Calculated properties

In the lab, Al0.2Ga0.8As (alloy, F-43m) shows a band gap of 1.7 eV (film, host layers of quantum well solar cell). Within PBE0@PBE, AlGa4As5 in #8 (uniaxial strain ε = -1% along [010]) is found to have a calculated smallest direct gap of 1.758 eV. As measured, unstrained ZrO2 (monoclinic, P21/c) has a smallest direct gap of 5.3 eV (electron energy loss spectroscopy). ferroelectric orthorhombic zirconium(IV) oxide (biaxially strained by -2% in the (001) plane) was studied in GW (G₀W₀@PBE), where its calculated smallest direct gap equals 5.373 eV. Measurements on AlGaCu2Te4 (alloy, I-42d) find a band gap of 1.42 eV (nanostructure). AlGaCu2Te4 in #82 was studied in GGA-PBEsol, where its calculated smallest direct gap equals 0.667 eV. When ZrTiO4 (alloy, Pbcn) is measured, the band gap is 3.65 eV (diffuse reflectance at room temperature). ZrTiO4 in Cmmm was studied in PBE0, where its calculated smallest direct gap equals 4.686 eV. Within GW (G₀W₀@LDA), NaK2Cl3 in #164 (biaxially strained by +1.5% in the (0001) plane) is found to have a calculated smallest direct gap of 7.951 eV. HfTiO4 (hafnium titanate) in #4 (biaxially strained by +1.6% in the (001) plane) was studied in GGA-PBEsol, where its calculated smallest direct gap equals 2.544 eV. Within GGA-PBE, LaYTa2O8 in C2 (-2.4% biaxial strain in the (100) plane) is found to have a calculated smallest direct gap of 4.058 eV. Experimentally, SrTiO3 (Pm-3m) has a smallest direct gap of 3.85 eV (spectroscopic ellipsometry at room temperature). SrTiO3 (strontium titanium trioxide) in #99 was studied in HSEsol, where its calculated smallest direct gap equals 3.727 eV. AlInO3 in #8 (cell parameters taken from ScAlO3) was studied in r²SCAN, where its calculated smallest direct gap equals 2.456 eV. As measured, unstrained TiO2 (anatase, I41/amd) has a smallest direct gap of 3.98 eV (experiment quoted from earlier work). Within HSE, anatase TiO2 in I41/amd (+3% biaxial strain in the (100) plane) is found to have a calculated smallest direct gap of 3.943 eV. orthorhombic dibarium silicate (at 8 GPa) was studied in HSE06@PBE, where its calculated smallest direct gap equals 6.853 eV. Experiment gives BP (F-43m) a smallest direct gap of 4.25 eV (film, photo- and electroreflectance). zinc-blende BP in F-43m (-1.5% uniaxial strain along [111]) was studied in HSE06@PBE, where its calculated smallest direct gap equals 4.144 eV. Ta2LiKO6 in #5 was studied in PBE0@PBE, where its calculated smallest direct gap equals 6.994 eV. Within PBE+D3(BJ), ZnSnO2 in #99 is found to have a calculated smallest direct gap of 1.793 eV. Within HSE06@PBE, AgCs3O in #194 (biaxially strained by -2% in the (10-10) plane) is found to have a calculated smallest direct gap of 2.576 eV. Experimentally, unstrained AlSb (zincblende, F-43m) has a smallest direct gap of 2.2 eV (300 K). Within GGA-PBE, wurtzite aluminium antimonide (biaxially strained by +0.5% in the (11-20) plane) is found to have a calculated smallest direct gap of 1.000 eV. Within PBE0@PBE, HgZn3Se2Te2 in Pmm2 (+1.5% uniaxial strain along [100], other dimensions held) is found to have a calculated smallest direct gap of 1.922 eV. AlIn3O6 in #8 was studied in HSE, where its calculated smallest direct gap equals 3.395 eV. Experimentally, unstrained MoWS4 (alloy, P63/mmc) has a smallest direct gap of 1.92 eV (80 K, reflectance). Within r2SCAN+D3(BJ), MoWS4 in #187 (uniaxial strain ε = +0.5% along [0001]) is found to have a calculated smallest direct gap of 1.585 eV. Within r²SCAN, a 2D sheet of Ge5SnO6 is found to have a calculated smallest direct gap of 3.267 eV. Within GGA-PBEsol, ZnMg3O4 in #166 is found to have a calculated smallest direct gap of 3.284 eV. Within rev-vdW-DF2, a 2D sheet of Bi (elemental bismuth) is found to have a calculated smallest direct gap of 0.530 eV. Within DFT-LDA, Sn2GeSi in P-4m2 (at 3 GPa) is found to have a calculated smallest direct gap of 0.450 eV. Within HSE, TiC3O8 in #5 is found to have a calculated smallest direct gap of 4.220 eV. Within DFT-LDA, a 2D sheet of BiSbTe3 (uniaxially strained in-plane by -0.75%, normal to a shortest lattice vector) is found to have a calculated smallest direct gap of 0.913 eV. Within GGA-PBEsol, Pb2ZrTiO6 (lead zirconate titanate 50/50) in #38 (biaxially strained by +1.5% in the (001) plane) is found to have a calculated smallest direct gap of 2.684 eV. Cs4ClBr3 in #65 ((001)-plane biaxial strain: -1.5%, cell clamped out of plane) was studied in PBE+D4, where its calculated smallest direct gap equals 4.442 eV. Al3ScN4 in #215 was studied in GW (G₀W₀@PBE), where its calculated smallest direct gap equals 4.808 eV. Within HSEsol, Sn4S3Se5 in #8 (biaxially strained by -2% in the (100) plane) is found to have a calculated smallest direct gap of 1.230 eV. Within PBE0, BaAl2TiO6 in R32 is found to have a calculated smallest direct gap of 3.609 eV. Within HSE06@PBE, BaO6BrCl in Cc (+2.4% biaxial strain in the (010) plane) is found to have a calculated smallest direct gap of 5.790 eV. Within HSE, MgCdTe2 in P-4m2 is found to have a calculated smallest direct gap of 2.317 eV.